| crystal | space group | system | theory | remark | result | experiment |
|---|---|---|---|---|---|---|
| V3Mo2Rh | P4/mmm, No. 123 | - | PET-OMAD-S (machine-learned potential) | - | frequency of the lowest Γ-point optical mode (negative values denote imaginary frequencies) 92.23 1/cm | - |
| Ta2SiB | P63/mmc, No. 194 | - | N12 | - | DOS within ~0.2 eV of EF 0.428 states/eV per atom | - |
| CaMgGe | P63/mmc, No. 194 | - | PBEsol | - | ΔEf -0.52 eV/atom | - |
| BiAlO3 | Cm | on the lattice of BiGaO3 | HSE06 | - | calculated energy gap 3.61 eV | - |
| TaAsO5 | P4/nmm, No. 129 | - | rMS-RPBEl | doubtful | hole effective mass mh* harmonically averaged over directions 2.598 m_0 | - |
| thortveitite-type In2Si2O7 | - | +2% [001] uniaxial strain | PBEsol | - | E_strain 2.172 meV atom⁻¹; σ_uniaxial (tensile > 0) 2.951 GPa | - |
| PtTe | R-3m, No. 166 | - | HSE06+D3(BJ) | - | volume 21.3 Å3/atom | volume 22.65 Å³/atom (diffraction) |
| Cs2Al2P2S | C2/m | +1% biaxial strain in the (001) plane | r2SCAN | - | calculated energy gap 2.20 eV | - |
| Ag2CdGeS3Se | Cm | - | HSE06 | without LO-TO splitting | maximum zone-center phonon frequency (no LO-TO splitting) 375 1/cm | - |
| ordered Mg0.25Cd0.25Hg0.5S | Pm, No. 6 | - | PBEsol | - | volume 24.5 Å3/atom | - |
| ZrSn3S3Se5 | P3m1, No. 156 | at the lattice parameters of TiSn3S3Se5 | r²SCAN+rVV10 | - | average nearest-neighbor distance 2.629 angstrom; mean bond length between the Zr site and its 6 nearest neighbours 2.623 angstrom | - |
| BeS | P-3m1 | - | r²SCAN+D3(BJ) | - | calculated energy gap 4.02 eV | BeS (F-43m): band gap 5.5 eV |
| ScCo3B2 | P6/mmm, No. 191 | +1% [11-20] uniaxial strain | r2SCAN | - | DOS within ~0.2 eV of EF 0.506 states/eV per atom; E_strain 0.916 meV atom⁻¹; σ_uniaxial (tensile > 0) 2.925 GPa | - |
| ordered Ta0.5Nb0.5SiAs | P4mm, No. 99 | - | PBEsol | - | ΔEf -0.64 eV/atom | - |
| WTi3C4 | Amm2, No. 38 | - | PET-OMAD-S (machine-learned potential) | without LO-TO splitting | maximum zone-center phonon frequency (no LO-TO splitting) 763 1/cm | - |
| TiNbGaAl | Pmmm, No. 47 | (100)-plane biaxial strain: +2%, cell clamped out of plane | HSE06 | doubtful: the k-mesh, or the interpolation on it, may be too coarse | DOS within ~0.2 eV of EF 0.427 states/eV per atom | - |